Formula & Space group & System & Functional & Remark & Result & measured \\
\hline
tetragonal Bi2O2Se & I4/mmm, no. 139 & based on the r²SCAN-rVV10 crystal structure & r2SCAN & of the electrons alone, at long wavelengths & RI 3.31; linear birefringence 0.419 & - \\
AuTeI & P21/c & - & PBEsol & - & cell volume per atom 32.6 Å³ per atom & volume = 32.36 Å³/atom (diffraction) \\
cristobalite-type BPO4 & I-4 & - & HSE06 & - & enthalpy of formation -2.42 eV atom⁻¹ & - \\
YbCd6 & I23 & - & HSEsol & - & enthalpy of formation -0.22 eV atom⁻¹ & - \\